Calculated properties

| Compound | Space group | System | Theory | Remark | Result | experiment |
|---|---|---|---|---|---|---|
| S2 Te1 Zn3 | I212121 | (001) in-plane biaxial strain of +3% | mTASK | - | calculated minimum direct band gap 2.129 eV | - |
| Ag1 P1 Sr1 | P63/mmc | - | DFT (r2SCAN) | - | calculated minimum direct band gap 0.581 eV | - |
| Cd1 Cs1 Li1 Se2 | I-4m2 | - | DFT (r2SCAN) | - | calculated minimum direct band gap 2.219 eV | - |
| zinc metastannate | Amm2 | - | hybrid DFT (HSE06) | - | calculated minimum direct band gap 2.182 eV | ZnSnO3 (R-3): optical gap = 3.7 eV (at an unstated temperature, by optical absorption) |
| Be3 Se1 Te5 Zn3 | P3m1 | - | hybrid DFT (HSE06) | - | calculated minimum direct band gap 1.944 eV | - |
| ordered In0.6Ga0.2Al0.2N | Cm | - | hybrid DFT (HSE06) | - | calculated minimum direct band gap 1.508 eV | - |
| kesterite CZTSe | - | - | r2SCAN+rVV10 | doubtful: the gap is so narrow that the bands may be crossed or inverted | calculated minimum direct band gap 0.085 eV | band gap = 1.0 eV (direct) |
| α-silver aluminate | - | (10-10) biaxial strain, ε∥ = +2.4%, ε⊥ = 0 | DFT (PBEsol) | - | calculated minimum direct band gap 2.614 eV | - |
| hexagonal gallium phosphide | - | (10-10) in-plane biaxial strain of +2.4% | SCAN0 | - | calculated minimum direct band gap 2.982 eV | GaP (P63mc): band gap = 2.19 eV (nanostructure, film, 10 K, photoluminescence excitation) |
| Cd2 In2 S8 Zn3 | F222 | (001) in-plane biaxial strain of -2.4% | hybrid DFT (HSE06) | - | calculated minimum direct band gap 2.319 eV; energy difference ΔE with respect to the unstrained lattice 6.049 meV atom⁻¹; avg. in-plane stress (+ = tension) -1.772 GPa | - |
| Sn3S2Se4 | P3m1 | +1% uniaxial strain along [0001] | optB88-vdW | - | calculated minimum direct band gap 0.941 eV | - |
| ordered PbCdS0.5Se1.5 | Pm | shear strain of +3.6% between the [001] and [010] directions | DD-RSH-CAM | - | calculated minimum direct band gap 1.079 eV | - |
| ordered Sr0.75Ca0.25Se2 | P2 | +1.6% uniaxial strain parallel to [001] | TPSSh | - | calculated minimum direct band gap 1.350 eV | - |
| ordered In0.5Ga0.25Al0.25Sb | Amm2 | - | HISS+SOC | - | calculated minimum direct band gap 0.571 eV | - |
| B4 magnesium selenide | - | - | hybrid DFT (HSE06) | - | calculated minimum direct band gap 3.668 eV | MgSe (zinc blende, F-43m): band gap = 4.05 eV (300 K) |
| K2NiF4-type Rb2ZnF4 | I4/mmm | - | r2SCAN+rVV10 | - | calculated minimum direct band gap 6.407 eV | - |
| ordered In0.5Ga0.5P0.75As0.25 | R3m | - | HSE12s | - | calculated minimum direct band gap 1.381 eV | - |
| orthorhombic silicon disulfide | Ibam | -1.5% uniaxial strain parallel to [100] | HSE06+D3 | - | calculated minimum direct band gap 4.516 eV; energy difference ΔE with respect to the unstrained lattice 0.167 meV atom⁻¹; uniaxial tensile stress (negative in compression) -0.109 GPa | - |
| GaAl2B2P5 | R3m | - | CAM-B3LYP | - | calculated minimum direct band gap 4.531 eV | - |
| ordered Cs1.5Rb0.5AuP | Pm | - | DFT (PBEsol) | - | calculated minimum direct band gap 0.728 eV | - |
| H1 Na1 S1 Zn1 | R-3m | at the lattice parameters of NaZnSeH | DSH | - | calculated minimum direct band gap 4.360 eV | - |
| Hf1 N2 S1 Ti1 | I4mm | (001) biaxial strain, ε∥ = +1%, ε⊥ = 0 | LC-ωPBE+SOC | - | calculated minimum direct band gap 6.471 eV; energy difference ΔE with respect to the unstrained lattice 3.592 meV atom⁻¹; avg. in-plane stress (+ = tension) 3.165 GPa | - |
| ordered Cs0.5Na0.5MgSb0.25As0.75 | I4mm | (001) in-plane biaxial strain of -2.4% | hybrid DFT (HSE06) | - | calculated minimum direct band gap 1.509 eV | - |
| cesium hexafluorobromate | R-3m | (11-20) in-plane biaxial strain of +0.75% | hybrid DFT (HSE06) | - | calculated minimum direct band gap 5.342 eV | - |